Simulation summary

Compound, Space group, Case, Functional, Remark, Result, observed
ordered Cd0.5Hg0.5Se, P4/mmm, -, PBEsol, -, density of states within about 0.4 eV of the Fermi level 0.323 states/eV per atom, -
Ni4In3Sn3, P2/c, -, HSE06, -, density of states within about 0.4 eV of the Fermi level 0.292 states/eV per atom, -
NbW intermetallic, P4/nmm, -, r2SCAN, -, density of states within about 0.4 eV of the Fermi level 0.663 states/eV per atom, -
ordered NbSn1.5Ge0.5, Fdd2, [001] axis strained uniaxially by -1.2%, PBEsol, -, "density of states within about 0.4 eV of the Fermi level 0.516 states/eV per atom; energy relative to the unstrained cell 1.364 meV/atom; uniaxial stress, positive in tension -1.862 GPa", -
Hf5Ga4 intermetallic, P63/mcm, -, HSE06, -, density of states within about 0.4 eV of the Fermi level 0.683 states/eV per atom, -
Pt5Cu7 intermetallic, Cm, biaxially strained by +3% in the (001) plane, PBEsol, -, "density of states within about 0.4 eV of the Fermi level 0.656 states/eV per atom; energy relative to the unstrained cell 9.575 meV/atom; mean in-plane stress, positive in tension 3.672 GPa", -
ordered Zr0.5Ti0.5Co, P42/mmc, -, PBEsol, -, density of states within about 0.4 eV of the Fermi level 1.162 states/eV per atom; spin polarisation near the Fermi level 0.82 %; largest spin moment on one atom 0.459 μB; energy relative to the Fm-3m order -4.923 meV/atom, -
Ni5CuSb2, R3m, R3m order with 75% unlike pairs, PBEsol, -, density of states within about 0.4 eV of the Fermi level 0.692 states/eV per atom; energy relative to the R-3m order with 100% unlike pairs 60.39 meV/atom, -
PtTeSe, P-3m1, -, r2SCAN+rVV10, -, density of states within about 0.4 eV of the Fermi level 0.318 states/eV per atom, -
Ru3Pd3Al5Sn intermetallic, Cmm2, biaxially strained by +1% in the (001) plane, PBEsol, -, "density of states within about 0.4 eV of the Fermi level 0.249 states/eV per atom; energy relative to the unstrained cell 2.805 meV/atom; mean in-plane stress, positive in tension 3.220 GPa", -
SnSe2 (tin selenide), Pbca, -, r2SCAN, doubtful, density of states within about 0.4 eV of the Fermi level 0.401 states/eV per atom; shear modulus (Hill average) 5.00 GPa; Young's modulus (Hill average) 14.40 GPa; Poisson's ratio (Hill average) 0.441; longitudinal speed of sound in a polycrystal 3.018 km/s; transverse speed of sound in a polycrystal 0.984 km/s, -
VRhPtPd, P4mm, -, PBEsol, -, density of states within about 0.4 eV of the Fermi level 0.978 states/eV per atom, -
InPbBi intermetallic, Pnma, -, LAK, doubtful, density of states within about 0.4 eV of the Fermi level 0.454 states/eV per atom, -
ordered Zr0.25Ti0.75Te2, R-3m, -, TASK, doubtful, density of states within about 0.4 eV of the Fermi level 0.313 states/eV per atom, -
Co2Cu2In2BiSb, P1, "67% unlike-species pairs, P1 ordering", optPBE-vdW, -, density of states within about 0.4 eV of the Fermi level 0.605 states/eV per atom, -
V2Ni5Pd5 intermetallic, Pmmm, -, r2SCAN, -, density of states within about 0.4 eV of the Fermi level 1.060 states/eV per atom, -
C12H8Br2AuN4, P-1, under 5 GPa, PBEsol+D3, "doubtful: the average over energy may be far from the value at the Fermi level itself, and can even change the other way", density of states within about 0.4 eV of the Fermi level 0.104 states/eV per atom, -
Hf2ZrNi4Si4 (hafnium zirconium nickel silicide), Immm, [001] axis strained uniaxially by +2%, optB86b-vdW, -, density of states within about 0.4 eV of the Fermi level 0.397 states/eV per atom, -
Ti4Mn3Fe, P4/mmm, -, PBEsol, -, density of states within about 0.4 eV of the Fermi level 1.052 states/eV per atom, -
ZrCoGe (zirconium cobalt germanide), Pnma, [010] axis strained uniaxially by +2%, BEEF-vdW, -, density of states within about 0.4 eV of the Fermi level 0.749 states/eV per atom, -
FeCo2Ni9 intermetallic, P4/mmm, under 8 GPa, optPBE-vdW, -, density of states within about 0.4 eV of the Fermi level 1.265 states/eV per atom; spin polarisation near the Fermi level -69.98 %; largest spin moment on one atom 2.762 μB, -
Y2Fe17 intermetallic, R-3m, -, PBEsol, -, density of states within about 0.4 eV of the Fermi level 1.324 states/eV per atom; spin polarisation near the Fermi level 2.65 %; largest spin moment on one atom 2.409 μB, "ordered moment = 1.88 μB (for Fe, 10 K, neutron powder diffraction)"
MnPd4Pt intermetallic, C2/m, -, rVV10, -, density of states within about 0.4 eV of the Fermi level 1.085 states/eV per atom; largest spin moment on one atom 3.750 μB, -
TaMo3Se6Te2, Cm, [100] axis strained uniaxially by -1%, r2SCAN, -, density of states within about 0.4 eV of the Fermi level 0.353 states/eV per atom, -
UGa intermetallic, P-6m2, -, r2SCAN, -, density of states within about 0.4 eV of the Fermi level 1.305 states/eV per atom; spin polarisation near the Fermi level 32.57 %, -
Ti4MnSe8 (titanium manganese selenide), C2/m, -, r2SCAN, -, density of states within about 0.4 eV of the Fermi level 0.414 states/eV per atom; spin polarisation near the Fermi level -24.75 %; largest spin moment on one atom 3.875 μB, -
ScCoBC, Pmc21, -, LDA, -, density of states within about 0.4 eV of the Fermi level 0.617 states/eV per atom, -
ZrWN2 (zirconium tungsten nitride), P-6, -, PBEsol, -, density of states within about 0.4 eV of the Fermi level 0.166 states/eV per atom, -
Ti4PtNiAl6 intermetallic, Imm2, biaxially strained by -0.5% in the (001) plane, HSE06, -, "density of states within about 0.4 eV of the Fermi level 0.462 states/eV per atom; energy relative to the unstrained cell 0.546 meV/atom; mean in-plane stress, positive in tension -1.232 GPa", -
Mg3Pb3Cu4In4, Cm, Cm order with 38% unlike pairs, optPBE-vdW, -, density of states within about 0.4 eV of the Fermi level 0.357 states/eV per atom, -
Nb10Pb7 intermetallic, P-31m, "(0001) in-plane biaxial strain of -2.4%, no out-of-plane cell relaxation", r2SCAN+SOC, -, "density of states within about 0.4 eV of the Fermi level 0.594 states/eV per atom; energy relative to the unstrained cell 23.71 meV/atom; mean in-plane stress, positive in tension -8.002 GPa", -
TaMo4Se10 (tantalum molybdenum selenide), P1, under 4.5 GPa, LDA, -, density of states within about 0.4 eV of the Fermi level 0.313 states/eV per atom, -